{"compound": "ordered Mg1.5Zn0.5Ag", "space_group": "P4/mmm", "method": "r2SCAN+SOC", "calculated E_gap [eV]": 0.00}
{"compound": "SnIrNb", "space_group": "F-43m", "system": "-0.8% biaxial strain in the (001) plane", "method": "DD-r2SCANH", "calculated E_gap [eV]": 1.06}
{"compound": "Al4InN2As3", "space_group": "R3m", "method": "vdW-DF-cx", "calculated E_gap [eV]": 0.00}
{"compound": "Y2O2BrI", "space_group": "P4mm", "method": "HSE06+D3", "calculated E_gap [eV]": 4.51}
{"compound": "NaK2RbI4", "space_group": "P2/m", "method": "TM", "calculated E_gap [eV]": 3.88}
{"compound": "Ir4LuLaB4N2", "space_group": "Cmmm", "method": "HSE06", "calculated E_gap [eV]": 0.00}
{"compound": "Cu2NaKSe2", "space_group": "P-3m1", "method": "HSE06", "calculated E_gap [eV]": 1.22}
{"compound": "VW3N4", "space_group": "Amm2", "system": "on the lattice of TaW3N4", "method": "vdW-DF-cx", "calculated E_gap [eV]": 0.00}
{"compound": "MgHgCd2Se4", "space_group": "Pmm2", "system": "on the lattice of Cd2HgMgS4", "method": "HSE06", "calculated E_gap [eV]": 1.70}
{"compound": "BaCaCdSb2", "space_group": "Cmc21", "method": "mBEEF", "calculated E_gap [eV]": 0.69}
{"compound": "AlHf4N4", "space_group": "I4/m", "system": "at 8 GPa", "method": "HSEsol+SOC", "calculated E_gap [eV]": 0.00}
{"compound": "WScMgO4", "space_group": "Imma", "method": "PBEsol", "calculated E_gap [eV]": 0.00}
{"compound": "Cu2AgZn", "space_group": "Pm", "method": "HSE06", "calculated E_gap [eV]": 0.00}
{"compound": "CdLi2SiSe4", "space_group": "I-4", "method": "AM05", "calculated E_gap [eV]": 2.40}
{"compound": "B3 CaO", "method": "r2SCAN-L", "calculated E_gap [eV]": 3.41, "measured": "CaO (Fm-3m): optical gap = 6.9 eV (at an unstated temperature)"}
{"compound": "BaAl2ZrO6", "space_group": "P-3m1", "system": "on the lattice of PbAl2ZrO6", "method": "r2SCAN+rVV10", "calculated E_gap [eV]": 2.38}